PBE predicts that ordered Ge0.5Si2.5N4 [Pm] has a hole effective mass m_h* harmonically averaged over directions of 1.108 m₀.

PBE predicts that NbMnB2 [Amm2] (ferromagnetically ordered) has a magnetic moment per atom of 0.46 μB/atom.

PBE0@PBE gives MgAl2HfO6 [Pmma] (Pmma-type order, 33% pairs of dissimilar atoms) a calculated energy gap of 5.50 eV.

r2SCAN predicts that ordered GeSe0.4Te0.6 [R-3m] (remark: doubtful: the gap is so narrow that the bands may be inverted) has an electron effective mass of 0.09 m₀.

PBE gives Sc4O3Se3 [P2/m] a ΔE_f of -2.32 eV per atom.

SevenNet-0 (machine-learned potential) gives AgGaSn2O6 [R3] a G_H of 46.69 GPa, a modulus of elasticity (Hill average) of 125.9 GPa, an elastic constant C11 of 249.2 GPa, an elastic constant C12 of 135.6 GPa, an elastic constant C13 of 84.65 GPa and an elastic constant C33 of 177.9 GPa.

rSCAN predicts that CoIr3Ni2Si3 [P3m1] (remark: doubtful: it includes the strain energy of another functional's geometry) has a ΔE_f of -0.22 eV per atom.

PBE predicts that 4H-ZnS (relaxed from P63mc polymorph 2) has a V/N of 20.2 Å^3/atom. When ZnS (P63mc) is measured, the volume is 19.81 Å³/atom (4-layer polytype, diffraction).

PET-MAD-S 1.6+D3(BJ) (machine-learned potential) predicts that ordered MoS1.25Se0.75 [P3m1] ((0001) in-plane biaxial strain of -1%) has a strain-induced change in total energy of 3.019 meV atom⁻¹ and an average in-plane stress (tensile positive) of -2.626 GPa.

MACE-MPA-0 (machine-learned potential) predicts that ordered Ta0.5Nb0.5 [Pm-3m] (remark: without LO-TO splitting) has a highest optical phonon frequency at Γ of 182 cm^-1.

HSE03 gives ordered Hg0.5Zn0.5Se [P3m1] a calculated energy gap of 0.64 eV.

PBEsol predicts that CoFe [P-6m2] has a ρλ figure of merit for basal-plane transport of 4.149 10⁻¹⁶ Ω m² and a c-axis resistivity scaling figure of merit (ρ_0λ) of 4.168 10⁻¹⁶ Ω m².

PBEsol gives a freestanding sheet of NbMoTe4 an electronic density of states near the Fermi level (within about 0.2 eV) of 0.358 states/eV per atom.

PBEsol gives AgCuCoGe [F-43m] (at p = 10 GPa) (remark: doubtful) a magnetic moment per atom of 0.11 μB/atom.

PBEsol predicts that K2SeBr6 [Fm-3m] ((001) in-plane biaxial strain of +1.5%) has a V/N of 31.2 Å^3/atom. As measured, unstrained K2SeBr6 (Fm-3m) has a volume of 30.91 Å³/atom (diffraction).

PBEsol gives ordered Sn0.5Ge2.5N4 [Pm] ((001) in-plane biaxial strain of -1.2%) a V/N of 12.8 Å^3/atom.

PBE0 predicts that zinc-blende AlAs [F-43m] has a calculated energy gap of 2.84 eV. Measurements on it find a band gap of 2.16 eV (cubic, indirect).

AM05 predicts that PdCoOS [R3m] (+2.4% [0001] uniaxial strain) has a V/N of 12.7 Å^3/atom.

PBE gives ordered CdS0.8Se0.2 [R3m] a lattice parameter a of 4.231 Å, a c-axis length of 51.87 Å, a volumetric mass density of 4.765 g/cc, a mean NN distance of 2.578 Å, a shortest Se nearest-neighbour distance of 2.644 Å and a longest Se bond length in the first coordination shell of 2.680 Å.

PBEsol gives InGaPAs [P3m1] (at p = 3 GPa) a V/N of 23.0 Å^3/atom.

PW91 gives ordered Mg0.4Zn0.6O [Imm2] an electron effective mass of 0.25 m₀.

PBE gives Cs2PbCdBr6 [P4/mmm] (at p = 1.5 GPa) a lattice parameter a of 5.741 Å, a c-axis length of 11.25 Å, a volumetric mass density of 4.767 g/cc, a mean NN distance of 3.017 Å and a mean distance between the cadmium site and the 6 closest atoms of 2.803 Å.

PBEsol gives ordered WS1.5Se0.5 [P3m1] a calculated energy gap of 0.78 eV.

PBE predicts that VNbN2 [P-6m2] ((11-20) in-plane biaxial strain of +2%) has a density of states at the Fermi level of 0.296 states/eV per atom, an average electron speed at the Fermi level of 2.973 10⁵ m/s, a strain-induced change in total energy of 15.14 meV atom⁻¹ and an average in-plane stress (tensile positive) of 12.31 GPa.

PET-MAD-S 1.6 (machine-learned potential) gives In5PAsSb3 [R3m] an incompressibility of 48 GPa.

r2SCAN+rVV10 predicts that SnCl4 [P2/c] (on the lattice of ZrCl4) (remark: doubtful) has a hole effective mass m_h* harmonically averaged over directions of 2.345 m₀.

PET-OMat-S (machine-learned potential) predicts that Hf2Si3C5 [P3m1] has a V/N of 12.7 Å^3/atom.

LDA predicts that KBi2 [Fd-3m] has a V/N of 34.4 Å^3/atom.

r2SCAN gives Pb2MnSb6O18 [R3m] a magnetic moment per atom of 0.18 μB/atom.

PBEsol gives RuPd2Ni3Si3 [Amm2] ((001) in-plane biaxial strain of -1.5%) a lattice parameter a of 3.561 Å, a lattice parameter b of 9.862 Å, a c-axis length of 6.192 Å, a volumetric mass density of 8.769 g/cc, a mean NN distance of 2.313 Å and a shortest Si nearest-neighbour distance of 2.246 Å.

rev-vdW-DF2 gives WO3 [P4/nmm] an elastic constant C33 of 206.1 GPa and an elastic constant C44 of 60.71 GPa.

PBEsol predicts that ordered AlP0.5Sb0.5 [R3m] ((0001) in-plane biaxial strain of -0.8%) has a lattice parameter a of 4.074 Å, a c-axis length of 20.33 Å, a volumetric mass density of 3.525 g/cc, a mean NN distance of 2.443 Å, a shortest P nearest-neighbour distance of 2.371 Å and a longest P bond length in the first coordination shell of 2.450 Å.